First-principles data

BaSr2O3 in Immm was studied in HSE, where its theoretical Eg equals 3.90 eV. DyAgSi in P-62m was studied in r²SCAN (remark: 4f levels left out), where its theoretical Eg equals 0.00 eV. Within r²SCAN, AuBi₂ in Pa-3, #205 is found to have a theoretical Eg of 0.00 eV. NaY₁₈Cu₅Si₆S₄₂ in R3, #146 was studied in r2SCANh, where its theoretical Eg equals 2.78 eV. Within HSE, K₂Cu₂ZrS₄ in C2/m, #12 is found to have a theoretical Eg of 0.76 eV. Within HSEsol, In2GeSe in I-42d is found to have a theoretical Eg of 0.46 eV. YInTe₂ in R-3m, #166 was studied in HSE, where its theoretical Eg equals 0.41 eV. Ba₆ZrS₈ in Fm-3m, #225 (start: r²SCAN) was studied in GW (G0W0@r2SCAN), where its theoretical Eg equals 3.83 eV. Within an optimally tuned hybrid with spin-orbit coupling, Ag₂S in Cmcm, #63 is found to have a theoretical Eg of 1.68 eV. Measurements on Ag2S (α, monoclinic) find a band gap of 1.0 eV (298 K, approximate value). Within HSE, BaBiBS4 in C2/m is found to have a theoretical Eg of 2.65 eV. In experiments on it, the band gap is 2.34 eV (experimental value quoted from Geng et al.). Within r²SCAN, Ti₃SnC in Pm-3m, #221 is found to have a theoretical Eg of 0.00 eV. LiGe₃SbTe₅ in R3m, #160 was studied in HSE, where its theoretical Eg equals 1.02 eV. Ba₁₅SnO₄F₂₄ in Cm, #8 was studied in PBE0, where its theoretical Eg equals 5.67 eV. In2SeS2 in I41md was studied in r2SCAN+rVV10, where its theoretical Eg equals 2.11 eV. Within HSE, BaHf(BO₃)₂ in R-3c, #167 is found to have a theoretical Eg of 6.59 eV. Within r2SCAN+rVV10, RbSnBr₃ in Pnma, #62 is found to have a theoretical Eg of 2.86 eV. 1T-HfSe₂ in P-3m1, #164 was studied in HSE, where its theoretical Eg equals 1.16 eV. In the lab, it shows a band gap of 1.13 eV (1T octahedral layered). Within HSE, beta-Y₂Si₂O₇ is found to have a theoretical Eg of 6.59 eV. Within an optimally tuned hybrid with spin-orbit coupling, chalcopyrite LiInTe₂ is found to have a theoretical Eg of 2.52 eV. Experimentally, it has a band gap of 1.5 eV (tetragonal, direct). Within HSE, Rb2HfF6 in P-3m1 is found to have a theoretical Eg of 9.54 eV. Within r²SCAN, Bi7TiV8O32 in P1 is found to have a theoretical Eg of 0.27 eV. BaCdS2 in Pnma was studied in r2SCAN+rVV10, where its theoretical Eg equals 2.11 eV. Ba₂Ca₂(PO₄)₂(SeO₃) in P2₁/c, #14 was studied in HSE, where its theoretical Eg equals 6.26 eV. YSb₃Te₆ in P2₁/m, #11 was studied in HSE, where its theoretical Eg equals 0.70 eV. Bi₆O₈Te in R-3, #148 was studied in HSE, where its theoretical Eg equals 2.64 eV. Within optB86b-vdW, ZnGaAsS in R3m is found to have a theoretical Eg of 0.84 eV. Zr4ReO3(PO4)(P2O7)3 in P1 was studied in HSE, where its theoretical Eg equals 2.85 eV. Ti₃CdC₂ MAX phase was studied in r²SCAN, where its theoretical Eg equals 0.00 eV. Within HSE, Ba₂TiS₄ in Pnma, #62 is found to have a theoretical Eg of 2.98 eV. CaGeSe₂ in Pm, #6 was studied in DD-RSH-CAM with spin-orbit coupling, where its theoretical Eg equals 1.06 eV. Within HSE06+D3, GaPSe₂S₂ in C2, #5 is found to have a theoretical Eg of 2.52 eV. Within HSE, Y₃₆CrW₅O₇₂ in P-1, #2 is found to have a theoretical Eg of 2.07 eV.